According to LDA, intermetallic MgScCu (Cmcm, no. 63) has a density of states within about 0.2 eV of the Fermi energy of 0.773 states/eV per atom.
According to r2SCAN+rVV10, intermetallic Hf2RhPt3 (P4mm, no. 99) has a density of states within about 0.2 eV of the Fermi energy of 0.734 states/eV per atom.
According to MS-PBEl, intermetallic Ti2Ru3Al (P4/mmm, no. 123) has a density of states within about 0.2 eV of the Fermi energy of 0.431 states/eV per atom.
According to rev-vdW-DF2, Ta4Rh (I4/m) has a density of states within about 0.2 eV of the Fermi energy of 0.674 states/eV per atom.
At the SCAN level, the calcium magnesium antimonide CaMgSb (I4/mmm, no. 139) shows a density of states within about 0.2 eV of the Fermi energy of 0.211 states/eV per atom.
At the BLYP level, intermetallic Au4Ag2ZnCd (I4/mmm, no. 139) (+3% axial strain in the [110] direction) shows a density of states within about 0.2 eV of the Fermi energy of 0.292 states/eV per atom.
At the HISS level, intermetallic LiCu3 (Pmm2, no. 25) (in the PdCu3 lattice) shows a density of states within about 0.2 eV of the Fermi energy of 0.244 states/eV per atom.
At the HSE12s+SOC level, Nb5Hf (C2/m) (-1% uniaxial strain along [100]) shows a density of states within about 0.2 eV of the Fermi energy of 1.153 states/eV per atom, a strain energy of 0.544 meV/atom and a uniaxial stress (+ tensile, − compressive) of -1.280 GPa.
At the HSE06 level, epsilon-Au3In (at p = 9 GPa) shows a density of states within about 0.2 eV of the Fermi energy of 0.231 states/eV per atom.
At the LDA level, ScZrRuAu (P4mm) shows a density of states within about 0.2 eV of the Fermi energy of 0.776 states/eV per atom.
As measured, C2CuN2S2 (triclinic chain structure, P-1) has an ordered moment of 0.3 μB (for Cu, 1.4 K, powder neutron diffraction). According to PBEsol+SOC, C2CuN2S2 (C2/m, no. 12) has a density of states within about 0.2 eV of the Fermi energy of 0.396 states/eV per atom, a maximum spin magnetic moment on a single atom of 0.436 Bohr magnetons and a maximum absolute m_orb over all atomic sites of 0.060 Bohr magnetons.
According to rVV10, ytterbium oxide chloride (YbOCl) (R-3m, no. 166) (at p = 4 GPa) has a density of states within about 0.2 eV of the Fermi energy of 3.856 states/eV per atom.
At the HSE06 level, intermetallic TiCuAl4 (P3m1, no. 156) shows a density of states within about 0.2 eV of the Fermi energy of 0.510 states/eV per atom.
According to HSE12, intermetallic SrAl4 (I4/mmm, no. 139) (remark: doubtful) has a density of states within about 0.2 eV of the Fermi energy of 0.377 states/eV per atom.
According to optB88-vdW, the yttrium cobalt zinc carbide Y2CoZnC (P4/mmm, no. 123) has a density of states within about 0.2 eV of the Fermi energy of 0.636 states/eV per atom.
At the r2SCAN+SOC level, intermetallic TiPtCu (P4/nmm, no. 129) shows a density of states within about 0.2 eV of the Fermi energy of 0.381 states/eV per atom.
At the TM level, PdTe2 (P-3m1) (-0.75% uniaxial strain along [0001]) shows a density of states within about 0.2 eV of the Fermi energy of 0.484 states/eV per atom, a Fermi-surface average of v_F of 6.501 10⁵ m/s, a strain energy of 0.225 meV/atom and a uniaxial stress (+ tensile, − compressive) of -0.331 GPa.
At the PBEsol level, intermetallic WCo (Pmma, no. 51) (biaxial ε_∥ = +1.5%, (001) plane) shows a density of states within about 0.2 eV of the Fermi energy of 0.891 states/eV per atom, a Fermi-surface average of v_F of 3.601 10⁵ m/s, a strain energy of 9.727 meV/atom and a mean in-plane stress σ_∥ (positive = tensile) of 8.062 GPa.
At the WC level, rutile-type ruthenium oxide (biaxial ε_∥ = -1.5%, (001) plane) shows a density of states within about 0.2 eV of the Fermi energy of 0.553 states/eV per atom.
According to r2SCAN, Ag2La2SiZn (P3m1, no. 156) has a density of states within about 0.2 eV of the Fermi energy of 0.825 states/eV per atom, a direction-averaged Drude plasma frequency of 3.146 eV, an unscreened plasma energy in the basal plane of 3.197 eV, a Drude ħω_p (c-axis component) of 3.042 eV, a direction-averaged ρλ of 16.82 10⁻¹⁶ Ω m² and a basal-plane ρλ of 18.35 10⁻¹⁶ Ω m².
According to TPSS, intermetallic HfNb3 (Fm-3m, no. 225) has a density of states within about 0.2 eV of the Fermi energy of 1.649 states/eV per atom and a Fermi-surface average of v_F of 4.518 10⁵ m/s.
According to r2SCAN, SrPbCu2P2 (P-3m1) has a density of states within about 0.2 eV of the Fermi energy of 0.245 states/eV per atom.
At the HSE06 level, intermetallic TaW4Ti (Cmm2, no. 35) shows a density of states within about 0.2 eV of the Fermi energy of 0.664 states/eV per atom.
According to r2SCAN, intermetallic BaNa2La (P4/mmm, no. 123) has a density of states within about 0.2 eV of the Fermi energy of 1.240 states/eV per atom, a single-crystal elastic constant C11 of 22.89 GPa, a single-crystal elastic constant C12 of 2.48 GPa, a single-crystal elastic constant C13 of 8.07 GPa, a single-crystal elastic constant C33 of 18.55 GPa and a single-crystal elastic constant C44 of 6.98 GPa.